DFT results

* monoclinic platinum palladium silicide (Pt3PdSi4) in Pm: PBE (remark: doubtful: it includes the strain energy of another functional's geometry) formation enthalpy -0.63 eV/atom
* orthorhombic cesium praseodymium vanadium oxide (CsPrV2O7) in Pmc21: PBE+U formation enthalpy -2.72 eV/atom
* MgGd2PtO6 in P21/c: PBE+U formation enthalpy -2.89 eV/atom
* Pb4Sb2S5Te2 in R-3m: LDA (remark: doubtful: it includes the strain energy of another functional's geometry) formation enthalpy -0.45 eV/atom
* orthorhombic cadmium vanadium oxide (CdVO3) in Cmmm: PBEsol formation enthalpy -1.59 eV/atom
* zinc-blende cadmium monosulfide: LDA formation enthalpy -0.67 eV/atom [expt.: formation enthalpy = -148 kJ/mol (give or take 0.022, at 298 K, by oxide melt solution calorimetry)]
* cubic tin silicide (SnSi7) in P-43m: MACE-MPA-0 (machine-learned potential) formation enthalpy 0.08 eV/atom
* trigonal Na6S5O in P3: PBEsol formation enthalpy -0.89 eV/atom
* In2AlPSb2 in Cm: SevenNet-0 (machine-learned potential) formation enthalpy -0.18 eV/atom
* Au5Sn in R32: LDA formation enthalpy -0.07 eV/atom [expt.: formation enthalpy = -34.8 kJ/mol, or -0.0601 eV/atom (ζ′, hcp)]
* Dion–Jacobson rubidium lanthanum tantalate: PBEsol formation enthalpy -3.02 eV/atom
* Cs2NiP2O7 in Cc: PBE+U formation enthalpy -2.48 eV/atom
* orthorhombic CsNC in Amm2: MACE-MPA-0 (machine-learned potential) formation enthalpy -0.35 eV/atom [expt.: CsNC (Pm-3m): formation enthalpy = -27 kcal/mol (298 K)]
* cubic Swarts reagent in Pm-3m: LDA+SOC (remark: doubtful: it includes the strain energy of another functional's geometry) formation enthalpy -2.41 eV/atom [expt.: SbF3 (orthorhombic, Ama2): formation enthalpy = -915.5 kJ/mol (298 K)]
* AlB3N2As2 in Pmm2: rev-vdW-DF2 formation enthalpy -0.03 eV/atom
* AuCu2In in F-43m: PBE formation enthalpy -0.01 eV/atom
* tetragonal calcium titanium niobium oxide (Ca2TiNbO6) in P4/mmm: PBEsol formation enthalpy -3.06 eV/atom
* CdZrO3 in R3c: MACE-MPA-0 (machine-learned potential) formation enthalpy -2.55 eV/atom
* orthorhombic Ge2SbTe2I3 in Cmcm: r2SCAN+rVV10 (remark: doubtful: it includes the strain energy of another functional's geometry) formation enthalpy -0.25 eV/atom
* Mg3ZnO4 in C2/m, C2/m order with 46% unlike pairs: PBEsol formation enthalpy -2.47 eV/atom
* paraelectric lithium metaniobate: PBE formation enthalpy -2.53 eV/atom [expt.: LiNbO3 (hexagonal, R3c): formation enthalpy = -1365.2 kJ/mol (298 K)]
* trigonal PbSi3C2Ge2 in P3m1: PBE (remark: doubtful: it includes the strain energy of another functional's geometry) formation enthalpy 0.24 eV/atom
* trigonal strontium gallium tin hydride (SrGaSnH) in P3m1: PBE formation enthalpy -0.45 eV/atom
* ReSeTe in R3m: LDA formation enthalpy 0.05 eV/atom